First-principles data

DFT (PBEsol) predicts that the (0001) surface plane of ilmenite zinc metastannate (film thickness 4.7 Å) has a theoretical band gap of 2.49 eV. Measurements on bulk ZnSnO3 (R-3) find a band gap of 3.7 eV (powder, optical absorption).

hybrid DFT (HSE06) predicts that Au1 Ca1 Ga1 Mg1 Zn1 (space group C2) has a theoretical band gap of 0.00 eV.

DFT (r2SCAN) predicts that the (11-20) surface of V2AlN (space group R-3m) (8.6 Å film) has a theoretical band gap of 0.00 eV.

HSEsol predicts that a freestanding sheet of ordered HfS<sub>0.2</sub>Se<sub>1.8</sub> (space group Cm) (2L) has a theoretical band gap of 1.21 eV.

DFT (LDA) gives Al1 Ga3 In1 N6 Sc1 (space group R3) a theoretical band gap of 1.85 eV.

hybrid DFT (HSE06) predicts that the (001) surface plane of Co1 Cr2 Se4 (space group C2/m) (film thickness 10.9 Å) has a theoretical band gap of 0.00 eV.

HSE03 gives Al2 Ca2 Ga1 (space group C2/m) a theoretical band gap of 0.00 eV.

HISS predicts that the (001) surface plane of Po1 Y1 (space group Fm-3m) (film thickness 12.5 Å) has a theoretical band gap of 0.00 eV.

MS-PBEl predicts that the (110) surface plane of Rh1 W1 (space group P4/mmm) (film thickness 5.8 Å) has a theoretical band gap of 0.00 eV. Experimentally, bulk Rh1 W1 (phase not stated) has a band gap of 0 eV (a metal, no gap).

SG4 gives the (110) surface plane of ordered In<sub>0.5</sub>Ga<sub>0.5</sub>As (space group Amm2) (film thickness 8.7 Å) a theoretical band gap of 0.00 eV. Experimentally, bulk In0.5Ga0.5As (alloy, F-43m) has a band gap of 0.75 eV.

TASK predicts that Cu2 Mg1 S2 Si1 Te2 (space group Pmn2<sub>1</sub>) has a theoretical band gap of 1.73 eV.

hybrid DFT (HSE06) predicts that the (100) surface plane of Al3 Mo1 Ru4 (space group I4/mmm) (film thickness 6.4 Å) has a theoretical band gap of 0.00 eV.

DFT (LDA) predicts that a (010) film of Zr2O (about 8 Å thick) has a theoretical band gap of 0.00 eV.

DFT (r2SCAN) predicts that the (11-20) surface plane of Al1 Cu2 Sc4 Zn1 (space group R-3m) (film thickness 7.0 Å) has a theoretical band gap of 0.00 eV.

hybrid DFT (HSE06) predicts that a film with its surfaces parallel to the (010) planes of B3 W4 (~8 Å thick, outermost W replaced by Mo) has a theoretical band gap of 0.00 eV.

hybrid DFT (HSE06) gives Cu3 Ni3 Ti2 (space group R32) a theoretical band gap of 0.00 eV.